## cubic In<sub>3</sub>Pb (Pm-3m)
BEEF-vdW results
longitudinal speed of sound in a polycrystal: 2.309 km/s
transverse speed of sound in a polycrystal: 0.994 km/s
elastic Debye temperature: 107.6 K

## trigonal Cs<sub>2</sub>La<sub>2</sub>SSe<sub>3</sub> (P3m1)
DFT-r2SCAN results
calculated smallest direct gap: 2.874 eV

## NbPtMo2S8 (P-6m2)
r2SCAN+D3(BJ) results
elastic constant C33: 50.19 GPa
elastic constant C44: 11.94 GPa
Poisson's ratio (Hill average): 0.276

## orthorhombic In<sub>3</sub>GaAl<sub>2</sub>Sb<sub>6</sub> (Pmm2)
HISS results
calculated band gap: 1.30 eV

## rhombohedral Mg<sub>3</sub>Cd<sub>2</sub>O<sub>5</sub> (R-3m)
DFT-PBEsol results
calculated band gap: 1.73 eV

## zinc blende ZnO
DFT (LDA) results
remark: doubtful
static dielectric constant: 10.0
measured: ZnO (P63mc): static permittivity = 8.33

## triclinic Ba<sub>2</sub>Sr<sub>2</sub>Ti<sub>2</sub>Te<sub>7</sub>Se (P1), at a pressure of 2 GPa
MACE-MPA-0+D3(BJ) (machine-learned potential) results
lowest optical phonon at the zone centre (negative if imaginary): 36.13 cm⁻¹

## monoclinic Ni<sub>2</sub>CuAl<sub>5</sub> (Pm)
DFT-r2SCAN results
phonon-limited resistivity at 300 K: 13.1 μΩ cm

## LaNiSb (F-43m)
DFT (LDA) results
mean electron effective mass: 0.51 m_e

## rhombohedral AlBN<sub>2</sub> (R3m), at a pressure of 6 GPa
DFT-r2SCAN results
volume: 8.0 Å³/atom

## Zn4S2SeTe (I-4)
DD-RSH-CAM results
calculated smallest direct gap: 2.999 eV

## cubic MnFe<sub>2</sub>Si (Fm-3m), +1.5% axial strain along [001] at fixed cross-section
r2SCAN+SOC results
net magnetic moment: 0.75 μB/atom
measured: unstrained MnFe2Si (Fm-3m): saturation moment per atom = 0.525 μB (magnetization)

## rhombohedral NaRuPb<sub>2</sub>O<sub>6</sub> (R3)
DFT-HSE06 results
remark: doubtful: it relaxed to a cell whose proportions differ from the given one's by over 8%
lowest optical phonon at the zone centre (negative if imaginary): 81.89 cm⁻¹

## orthorhombic LuTaGe<sub>4</sub> (Amm2)
DFT-r2SCAN results
calculated band gap: 0.00 eV

## CoB2 (P63/mmc)
DFT-PBEsol results
remark: without LO-TO splitting
highest zone-center phonon frequency: 706 cm-1

## trigonal SrZrAg<sub>2</sub>Zn<sub>2</sub> (P-3m1)
DFT (LDA) results
volume: 20.5 Å³/atom

## Si5CGe4 (R3m)
DFT (LDA) results
density of states within about 0.2 eV of the Fermi level: 0.076 states/eV per atom

## orthorhombic Cd<sub>3</sub>ZnO<sub>4</sub> (Cmmm)
r2SCAN0 results
calculated band gap: 1.94 eV
measured: Cd3ZnO4 (alloy, Fm-3m): optical gap = 2.8 eV

## rhombohedral Ga<sub>3</sub>AlAs<sub>3</sub>Bi (R3m)
DFT-r2SCAN results
density of states within about 0.2 eV of the Fermi level: 0.032 states/eV per atom

## Sn3Se4 (C2/m)
DFT-HSE06 results
volume: 27.9 Å³/atom

## vacancy-ordered double perovskite cesium hexachloroplumbate(IV) (Fm-3m), at the lattice parameters of Cs<sub>2</sub>GeCl<sub>6</sub>
evGW@r2SCAN results
calculated band gap: 4.16 eV

## tetragonal CaNi<sub>2</sub>SiAs (I4mm)
r2SCAN+rVV10 results
volume: 15.5 Å³/atom

## rhombohedral CrAlCl<sub>6</sub> (R-3)
DFT-PBEsol results
lowest optical phonon at the zone centre (negative if imaginary): 114.3 cm⁻¹

## tetragonal LaSc<sub>2</sub>In (P4/mmm)
DFT-HSE06 results
calculated band gap: 0.00 eV

## monoclinic CsNaZnS<sub>2</sub> (C2/c)
DFT-PBEsol results
static dielectric constant: 10.4

## tetragonal CaLu<sub>2</sub>SbN (P4/mmm)
DFT (LDA) results
calculated band gap: 0.00 eV

## orthorhombic Ba<sub>2</sub>Ti<sub>3</sub>MnAs<sub>4</sub>O<sub>2</sub> (Fmmm)
DFT-PBEsol results
net magnetic moment: 0.26 μB/atom

## monoclinic SbNO (Cc), biaxial ε<sub>∥</sub> = +0.5%, (001) plane
BEEF-vdW results
energy relative to the unstrained cell: 0.037 meV/atom
mean in-plane stress, positive in tension: 0.144 GPa

## monoclinic Na<sub>2</sub>H<sub>2</sub>ClF<sub>3</sub> (Pm), biaxial ε<sub>∥</sub> = +3%, (001) plane
DFT-r2SCAN results
volume: 14.5 Å³/atom

## tetragonal CaHfN<sub>2</sub> (P4/nmm)
WC results
calculated smallest direct gap: 1.756 eV

## rhombohedral aluminum carbide (R-3m), +2.25% [1-100]/[0001] shear strain
DFT-PBEsol results
static dielectric constant: 17.4

## orthorhombic Na<sub>2</sub>PtS<sub>2</sub> (Immm)
DFT-HSE06 results
formation energy: -1.00 eV/atom